First-principles data

Hf5Zn3 [P4/mmm], -2% biaxial strain in the (001) plane by r2SCAN meta-GGA -> cell volume per atom 19 A^3/atom
In2Ga3N5 [Cm] by GGA-PBEsol -> cell volume per atom 13 A^3/atom
ScRhCoSi2 [F222] by GGA-PBEsol (remark: doubtful: it relaxed to a cell whose proportions differ from the given one's by over 8%) -> cell volume per atom 14 A^3/atom
WCrNi6 [Pmm2] by GGA-PBEsol -> cell volume per atom 11 A^3/atom
InAlPAs [I41md] by MS-PBEl -> cell volume per atom 20 A^3/atom
Ba2Ni2Pd2Sb3 [I-4m2] by r2SCAN meta-GGA -> cell volume per atom 25 A^3/atom
InN [P-6m2] by DFT-LDA -> cell volume per atom 13 A^3/atom; vs experiment: InN (P63mc): volume 15.39 Å³/atom (diffraction)
In4BAs4Sb [R3m] by MACE-MPA-0 (machine-learned potential) -> cell volume per atom 28 A^3/atom
ZnTiN2 [I-42d] by GGA-PBEsol -> cell volume per atom 12 A^3/atom
Cr7Pt [I4/mmm] by GGA-PBEsol (remark: doubtful) -> cell volume per atom 12 A^3/atom
LuInS3 [Cmc21] by PET-OMAD-S+D3(BJ) (machine-learned potential) -> cell volume per atom 23 A^3/atom
Ti4InCN2 [P-6m2] by r2SCAN meta-GGA -> cell volume per atom 12 A^3/atom
Sn2Pb7Si [Cm] by r2SCAN meta-GGA -> cell volume per atom 38 A^3/atom
Cd3HgS3Se [P4/mmm] by GGA-PBEsol -> cell volume per atom 21 A^3/atom
PtNiGe2 [Pm] by PET-OMat-S (machine-learned potential) -> cell volume per atom 15 A^3/atom
SrFeBi2O6 [R3] by r2SCAN meta-GGA -> cell volume per atom 15 A^3/atom
Mn4GeC2As [P-6m2] by GGA-PBEsol -> cell volume per atom 11 A^3/atom
IrCo5 [P-62m] by r2SCAN meta-GGA -> cell volume per atom 11 A^3/atom
Hf8Pt [I4/mmm] by PET-MAD-S 1.6 (machine-learned potential) -> cell volume per atom 21 A^3/atom
C10H18Br2N4Se2Sn [P-1] by MACE-MPA-0+D3(BJ) (machine-learned potential) -> cell volume per atom 13 A^3/atom
Pb2Lu2O5 [P4/mmm] by SOGGA -> cell volume per atom 16 A^3/atom
TiRuNi2Ge2 [P4mm] by GGA-PBEsol -> cell volume per atom 13 A^3/atom
WNi8 [I4/mmm], uniaxial [100] strain of +1.2% by N12 -> cell volume per atom 11 A^3/atom
cubic Mg2Ge, uniaxial [001] strain of +2% by SCAN -> cell volume per atom 22 A^3/atom